Calculations on BiInSe2Te in R3m, no. 160 with DFT (LDA) yield a volume of 27.7 Å^3/atom. Calculations on Mg2PbSbBr3 in P4/mmm with DFT (LDA) yield a near-Fermi-level density of states (DOS, window half-width ≈ 0.2 eV) of 0.139 states/eV per atom. With DFT-PBE, we obtain for Li2ZrTeO6 in R3, no. 146 (remark: doubtful) a direction-averaged hole mass m_h (harmonic mean) of 2.484 m0. With DFT-PBEsol, we obtain for Na2Cd3Te4 in P-43m, no. 215 (external pressure of 1.5 GPa) (remark: doubtful) an ε_s of 10.3. With PET-MAD-S 1.6+D3(BJ) (machine-learned potential), we obtain for RuAsP in Pmn21, no. 31 (-1.5% uniaxial strain parallel to [001]) a lowest ω_opt(Γ) (< 0 if imaginary) of 127.6 cm^-1. Calculations on YbC6 in P63/mmc, no. 194 (-2.25% biaxial strain parallel to (0001)) with DFT-PBEsol (remark: doubtful) yield a unit-cell parameter c of 8.901 angstrom, a ρ of 5.912 g/cm3, a d_min(Yb–first shell) of 2.634 angstrom, a longest Yb–neighbour distance in the first coordination sphere of 2.634 angstrom and a (0001) out-of-plane strain of 2.055 %. As measured, unstrained YbC6 (stage-1 graphite intercalation compound, A-alpha-A-beta stacking, P63/mmc) has a = 4.32, c = 9.14 Å. Calculations on Ba2InSbS5 in Cmc21, no. 36 with WC yield an electron band mass of 0.27 m0. With DFT (r2SCAN), we obtain for AgBiO2 in R-3m, no. 166 (remark: without LO-TO splitting) a highest-frequency Γ mode without LO–TO splitting of 554 cm^-1. Calculations on Pb7S5Te2 in C2/m (-0.75% uniaxial strain along [010]) with DFT-PBEsol yield a unit-cell parameter a of 14.27 angstrom, a b lattice parameter of 4.256 angstrom, a unit-cell parameter c of 12.84 angstrom, a ρ of 7.989 g/cm3, a mean NN distance of 2.966 angstrom and a d_min(S–first shell) of 2.916 angstrom. Calculations on AgBiCl4 in C2/m, no. 12 with PBE+D3(BJ) yield an E_form of -0.88 eV/atom. Calculations on Nb8Ni2AlSi in P422, no. 89 with DFT-PBEsol yield a volume of 15.8 Å^3/atom. With DFT-PBE, we obtain for VTiCN in R3m, no. 160 (+1.2% uniaxial strain parallel to [0001]) a near-Fermi-level density of states (DOS, window half-width ≈ 0.2 eV) of 0.428 states/eV per atom and a mean Fermi speed of 4.140 10⁵ m/s.